Calculated properties

According to r2SCAN, GaOsO<sub>4</sub> in P2<sub>1</sub>/c has a calculated bandgap of 0.32 eV. According to DD-RSH-CAM with spin-orbit coupling, ordered Cd<sub>0.2</sub>Zn<sub>0.8</sub>Se in I-4 has a calculated bandgap of 2.69 eV. Experimentally, Cd0.2Zn0.8Se (alloy, zincblende, F-43m) has a band gap of 2.37 eV (film, 300 K, spectroscopic ellipsometry). At the r2SCAN level, LiPd<sub>6</sub>Al in Fm-3m shows a calculated bandgap of 0.00 eV. At the r2SCAN level, MnFe2Co4Ge in I4/mmm shows a calculated bandgap of 0.00 eV. According to HSE06, BaMnTeO<sub>6</sub> in P312 has a calculated bandgap of 4.27 eV. At the HSE06 level, SrCa2CdO4 in Cmmm shows a calculated bandgap of 4.04 eV. According to HSEsol, In<sub>2</sub>SnTe in I-42d has a calculated bandgap of 0.36 eV. According to r²SCAN+rVV10, ordered Ba<sub>0.5</sub>Sr<sub>0.5</sub>Sm<sub>2</sub>O<sub>4</sub> in Pmc2<sub>1</sub> (remark: 4f levels left out) has a calculated bandgap of 3.75 eV. At the HSE06 level, Ga2Ge2O7 in C2/c shows a calculated bandgap of 4.87 eV. At the r²SCANh level, Rb<sub>2</sub>WO<sub>4</sub> (rubidium tungstate) in Pnma shows a calculated bandgap of 6.07 eV. According to DD-r²SCANH with spin-orbit coupling, KSc<sub>5</sub>Se<sub>8</sub> in C2/m has a calculated bandgap of 2.05 eV. According to r2SCAN, Ho<sub>3</sub>As<sub>2</sub>S in Immm (remark: 4f levels left out) has a calculated bandgap of 0.00 eV. According to HSE06, Ag2Ga2TeSe3 in C2 has a calculated bandgap of 1.32 eV. According to HSE06, Mg3ZnS4 in Pmn21 has a calculated bandgap of 4.25 eV. At the HSE06 level, ZnMnSnO<sub>4</sub> in P4<sub>1</sub>22 shows a calculated bandgap of 2.59 eV. At the HSE06 level, Cu<sub>2</sub>ZnSnTe<sub>2</sub>Se<sub>2</sub> in C2 shows a calculated bandgap of 0.60 eV. According to r2SCAN, Ti<sub>4</sub>Mn<sub>2</sub>Si<sub>5</sub> in Ibam has a calculated bandgap of 0.00 eV. At the r2SCAN level, Li5Cd7 in C2/m shows a calculated bandgap of 0.00 eV. According to r²SCAN+rVV10, AlOF (aluminium oxyfluoride) in Pnma has a calculated bandgap of 6.33 eV. At the r2SCAN level, Ce4MgN5 in I4/mmm shows a calculated bandgap of 0.00 eV. According to r2SCAN, alpha-iron tetraphosphide has a calculated bandgap of 1.23 eV. Experimentally, it has a band gap of 0.32 eV (monoclinic, 300 K, thermal gap, twice the resistivity activation energy, resistivity vs temperature). According to r2SCAN, NdGeH in Cmcm (remark: 4f levels left out) has a calculated bandgap of 0.00 eV. According to HSE06, LaHfSbO<sub>6</sub> in P312 has a calculated bandgap of 5.20 eV. According to HSE06, Ag<sub>2</sub>CdGeS<sub>4</sub> in Pmn2<sub>1</sub> has a calculated bandgap of 1.79 eV. Measurements on Ag2CdGeS4 (orthorhombic) find a band gap of 2.32 eV. At the HSE06 level, Sr<sub>5</sub>Mo<sub>2</sub>N<sub>7</sub> in P-1 shows a calculated bandgap of 2.12 eV. According to r²SCAN+rVV10, La<sub>2</sub>Rh<sub>3</sub>Bi<sub>2</sub> in Pmmn has a calculated bandgap of 0.00 eV. According to HSE06, Sr2Bi2O2Te3 in C2/m has a calculated bandgap of 1.32 eV. According to PBE0, ordered SrHf<sub>0.75</sub>Ti<sub>0.25</sub>O<sub>3</sub> in P-1 has a calculated bandgap of 5.12 eV. According to r²SCAN+rVV10, Y<sub>4</sub>CBi<sub>2</sub> in I4/mmm has a calculated bandgap of 0.00 eV. According to evGW0, Sr<sub>2</sub>Sc<sub>2</sub>(B<sub>2</sub>O<sub>5</sub>)(BO<sub>3</sub>)<sub>2</sub> in P-1 has a calculated bandgap of 8.34 eV. At the HSE06 level, RbBaBr<sub>3</sub> in R3c shows a calculated bandgap of 5.69 eV. At the HSE06 level, stannite CCdTS in I-42m shows a calculated bandgap of 1.09 eV. Experiment gives it a band gap of 1.38 eV.